Calculated properties

DFT-PBEsol predicts that AlB₂N₃ [P4̄m2, tetragonal] (ε_biax = +1% in the (001) plane) has a volume of 7.4 Å³/atom. DFT-PBEsol predicts that Ag₂CdSSe₃Si [Cm, monoclinic] (ε_biax = +1% in the (001) plane) has a lowest optical phonon at the zone centre (negative if imaginary) of 28.59 cm⁻¹. CHGNet 0.3.0 (machine-learned potential) gives AsNb [I4₁md, tetragonal] (ε_biax = -2% in the (110) plane) (remark: without LO-TO splitting) a highest zone-center phonon of 204 cm-1. Experimentally, unstrained AsNb (body-centred tetragonal, non-centrosymmetric (C4v), I41md) has a highest zone-centre phonon of 275 cm⁻¹ (single crystal, 300 K, Raman spectroscopy). DFT-r2SCAN predicts that B₂Cu₃Y [P6/mmm, hexagonal] has a density of states within about 0.2 eV of the Fermi level of 0.466 states/eV per atom, a Drude plasma energy (mean over directions) of 6.216 eV, a Drude plasma energy (in the basal plane) of 5.732 eV, a Drude plasma energy (along c) of 7.086 eV, a resistivity times mean free path, ρλ (mean over directions) of 8.411 10⁻¹⁶ Ω m² and a resistivity times mean free path, ρλ (in the basal plane) of 9.188 10⁻¹⁶ Ω m². LAK gives Ba₂I₂MgO₂ [I4/mmm, tetragonal] a formation energy of -2.53 eV/atom. rVV10 gives Sc6S2Se2Te5 [C2/m] a hole mass (harmonic mean over directions) of 0.298 m_e, a shear modulus (Hill average) of 18.22 GPa, a Young's modulus (Hill average) of 45.80 GPa and a Poisson's ratio (Hill average) of 0.257. DFT-PBEsol gives BGaP₂ [Cm, monoclinic] a volume of 15.3 Å³/atom. DFT (LDA) gives CaGe₄O₉ [C2, monoclinic] (ε_biax = +0.5% in the (010) plane) a calculated smallest direct gap of 3.477 eV. DFT-r2SCAN gives AgGaSeTe [Cc, monoclinic] (at 6 GPa) a volume of 25.2 Å³/atom. DFT-HSE06 predicts that Zr2TiAu [P4/mmm] has a lowest optical phonon at the zone centre (negative if imaginary) of 90.62 cm⁻¹. HISS gives Gd₃MgO [R3̄m, rhombohedral] a magnetic moment of 0.00 μB/atom. DFT-HSE06 predicts that isoferroplatinum (FePt₃) (-1.5% strain applied along the [110] axis) (remark: not the ground state; without LO-TO splitting) has a highest zone-center phonon of 199 cm-1. DFT-r2SCAN gives NaRbS [P4/nmm, tetragonal] (+0.5% strain applied along the [001] axis) a volume of 27.8 Å³/atom. Experimentally, unstrained NaRbS (P4/nmm) has a volume of 27.78 Å³/atom (diffraction). DFT (LDA) predicts that Ge₂SeSn₄Te₅ [P3m1, trigonal] (remark: doubtful: it includes the strain energy of another functional's geometry) has a formation energy of -0.25 eV/atom. HSE06+D3(BJ) gives PtSSe [C2/m, monoclinic] (ε_biax = +1.2% in the (100) plane) a calculated smallest direct gap of 1.440 eV, an energy relative to the unstrained cell of 3.864 meV/atom and a mean in-plane stress, positive in tension of 2.538 GPa. DFT (LDA) predicts that Ca2SiO4 [C2/c] has a calculated smallest direct gap of 4.935 eV. DFT-r2SCAN gives Ti3Zn2Al [Cmmm] a lowest optical phonon at the zone centre (negative if imaginary) of 130.5 cm⁻¹. DFT (LDA) predicts that CdNaS₄SnTl [I4̄, tetragonal] (remark: doubtful: it relaxed to a cell whose proportions differ from the given one's by over 8%) has a hole mass (harmonic mean over directions) of 1.170 m_e. BEEF-vdW gives Cr₂Mo₆Ti₃Zr [R3m, rhombohedral] (with the lattice vectors of Hf₃ZrMo₆Cr₂) a density of states within about 0.4 eV of the Fermi level of 0.809 states/eV per atom. rVV10 predicts that AsScSeTe₂ [R3̄m, rhombohedral] (remark: doubtful: the gap is so narrow that the bands may be inverted) has an electron effective mass of 0.07 m_e. DFT-r2SCAN predicts that In₂Rh [Fm3̄m, cubic] (remark: without LO-TO splitting) has a highest zone-center phonon of 164 cm-1. SevenNet-0 (machine-learned potential) gives Ge₄SSe₂Te [P2/m, monoclinic] a volume of 23.5 Å³/atom. DFT-r2SCAN predicts that tetragonal SiS2 [I-42d] has a volume of 22.3 Å³/atom. Experiment gives it a volume of 21.34 Å³/atom (diffraction). mBEEF gives Ge2O3 [R-3] a hole mass (harmonic mean over directions) of 0.727 m_e.